Within r2SCAN meta-GGA, Pd9Pb2Ge (space group P-3m1) (on the lattice of Pd9SnPb2) is found to have a density of states within about 0.4 eV of the Fermi level of 0.458 states/eV per atom.
Within DFT-LDA, tetragonal Sc₂TiZnN (space group No. 123) is found to have a volume of 15.0 Å³/atom.
tetragonal YFeB (space group No. 129) (P = 4 GPa) was studied in r2SCAN meta-GGA (remark: doubtful: it relaxed to a cell whose proportions differ from the given one's by over 8%), where its net magnetic moment equals 0.54 μB/atom.
Within HSE06 hybrid DFT, tetragonal Zr₄MnCu (space group No. 123) (remark: doubtful: it includes the strain energy of another functional's geometry) is found to have a formation energy of 0.20 eV/atom.
Mo4Pd3Pt (space group Fmm2) was studied in SOGGA, where its density of states within about 0.2 eV of the Fermi level equals 0.815 states/eV per atom.
Within GGA-PBEsol, TaMoC2 (space group P-6m2) is found to have a density of states within about 0.2 eV of the Fermi level of 0.512 states/eV per atom and a mean Fermi velocity of 3.714 10⁵ m/s.
TiNi3 (space group Pmmn) was studied in r2SCAN meta-GGA, where its volume equals 11.5 Å³/atom. Experimentally, TiNi3 (P63/mmc) has a volume of 11.67 Å³/atom (diffraction).
monoclinic ordered GeSe₀.₂₅Te₀.₇₅ (space group No. 8) was studied in HSE06 hybrid DFT, where its shortest distance from Te to its first shell of neighbours equals 2.781 Å and its longest distance from Te to its first shell of neighbours equals 3.317 Å.